How well do first-principles methods describe CuC8H16S4Br (I4)?

Volume. Calculations give 10.12 Å³/atom with r²SCAN+rVV10. Measurements give 10.49 Å³/atom (150 K, diffraction).